Simulation summary

1. Bi4O4SeTe in C2/m: MACE-MPA-0 (machine-learned potential) Voigt–Reuss–Hill shear modulus 26.74 GPa, E_VRH 72.66 GPa
2. Al2GaNP2 in P3m1: PBE+D3(BJ) (remark: doubtful: it includes the strain energy of another functional's geometry) E_form -0.4 eV per atom
3. SnO2 in P3221, at 8 GPa: GGA-PBE cell volume per atom 13 Å3/atom [experiment: SnO2 (P42/mnm) at ambient pressure: volume 11.97 Å³/atom (diffraction)]
4. tetragonal barium titanium oxide in P4mm, ε_[001] = +0.5%, uniaxial: rigid-ion Morse (force field) (remark: doubtful) lowest optical phonon frequency at Γ (imaginary shown as negative) 191.1 1/cm
5. tetragonal SnCu2ZnO4 in P4mm, under an applied pressure of 3 GPa: rev-vdW-DF2 volume change -8.462 %
6. CdZnAl4O8 in F-43m: SevenNet-l3i5 (machine-learned potential) Voigt–Reuss–Hill shear modulus 74.85 GPa, E_VRH 197.6 GPa, second-order elastic constant C11 241.7 GPa, second-order elastic constant C12 154.0 GPa, second-order elastic constant C44 107.1 GPa, Poisson's ratio from the Hill-averaged bulk and shear moduli 0.320
7. alpha-WB in I41/amd: rev-vdW-DF2 cell volume per atom 10 Å3/atom [experiment: volume 10.27 Å³/atom (diffraction)]
8. KCu3MnS4 in P-43m, +1.5% biaxial strain in the (001) plane, other dimensions held: MACE-MPA-0 (machine-learned potential) total energy per atom referenced to zero strain 2.520 meV atom⁻¹, average in-plane stress (σ_xx + σ_yy)/2 (tensile > 0) 1.229 GPa
9. tetragonal ordered CuMnAs0.5Sb0.5 in P4mm: GGA-PBE (remark: not the ground state) cell volume per atom 15 Å3/atom
10. monoclinic ordered Na0.5Li0.5WO2 in C2/m, ε_[010] = +1.5%, uniaxial: GGA-PBEsol a 11.20 Å, b 2.861 Å, unit-cell parameter c 5.055 Å, theoretical density 9.547 g/cc, mean nearest-neighbour distance 2.108 Å, shortest bond length from W to its first coordination sphere 2.090 Å
11. tetragonal tungsten disilicide in I4/mmm, ε_[001] = +2%, uniaxial: GGA-PBEsol cell volume per atom 14 Å3/atom [experiment: unstrained WSi2 (I4/mmm): volume 13.48 Å³/atom (diffraction)]
12. PtSe2, sheet, on the lattice of PtS2: GGA-PBEsol mean nearest-neighbour distance 2.472 Å, thickness excluding van der Waals radii 2.794 Å, mean distance between the selenium site and the 3 closest atoms 2.472 Å
13. Co3In2 in R-3m: GGA-PBE electronic density of states near the Fermi level (within about 0.2 eV) 1.158 states/eV per atom, spin polarization around the Fermi energy -61.63 %, max. atomic spin moment m_s 1.318 Bohr magnetons
14. cubic Ti2MnO4: TPSS electronic density of states near the Fermi level (within about 0.4 eV) 0.499 states/eV per atom, spin polarization around the Fermi energy -48.39 %, max. atomic spin moment m_s 4.169 Bohr magnetons
15. γ-titanium aluminide in P4/mmm: EAM (force field) (remark: without LO-TO splitting) maximum zone-center phonon frequency (no LO-TO splitting) 411 1/cm
16. monoclinic NbTaO5 in P21/m, +3.38% shear deformation between [100] and [010]: GGA-PBEsol hole eff. mass (directional harmonic avg.) 2.279 m₀, total energy per atom referenced to zero strain 2.840 meV atom⁻¹, shearing stress (τ) 1.946 GPa
17. Al5P2As3 in I-4m2, +1% uniaxial strain along [100]: GFN1-xTB (tight binding) cell volume per atom 22 Å3/atom
18. rhombohedral ordered Mg0.25Cd0.125Zn0.625Se in R3m, ε_biax = -1% in the (0001) plane: GGA-PBEsol hole eff. mass (directional harmonic avg.) 0.425 m₀, total energy per atom referenced to zero strain 1.526 meV atom⁻¹, average in-plane stress (σ_xx + σ_yy)/2 (tensile > 0) -0.998 GPa
19. hexagonal zinc(II) sulfide, ε_biax = +2% in the (0001) plane: GGA-PBE total energy per atom referenced to zero strain 6.481 meV atom⁻¹, average in-plane stress (σ_xx + σ_yy)/2 (tensile > 0) 2.677 GPa
20. monoclinic SnSi5 in P21/m, ε_biax = -1% in the (001) plane: HSE03 calculated electronic band gap 0.5 eV
21. rhombohedral ordered In0.5Ga0.5As in R3m, under biaxial strain of -4.5% in the (0001) plane, other dimensions fixed: GGA-PBE total energy per atom referenced to zero strain 49.09 meV atom⁻¹, average in-plane stress (σ_xx + σ_yy)/2 (tensile > 0) -7.176 GPa
22. rhombohedral BAlPSb in R3m, under an applied pressure of 4 GPa: GGA-PBEsol electronic density of states near the Fermi level (within about 0.2 eV) 0.310 states/eV per atom, mean Fermi speed 9.410 10⁵ m/s
23. orthorhombic barium monogermanide in Cmcm: GGA-PBEsol theoretical density 5.457 g/cc, mean nearest-neighbour distance 3.012 Å, a 4.998 Å, b 12.04 Å, unit-cell parameter c 4.247 Å, mean distance between the germanium site and the 2 closest atoms 2.621 Å [experiment: a = 5.057, b = 11.942, c = 4.299 Å (on the paper's own axes)]
24. cubic perovskite NbSrO3, ε_biax = +1.5% in the (110) plane: GGA-PBE electronic density of states near the Fermi level (within about 0.2 eV) 0.255 states/eV per atom, total energy per atom referenced to zero strain 4.988 meV atom⁻¹, average in-plane stress (σ_xx + σ_yy)/2 (tensile > 0) 4.090 GPa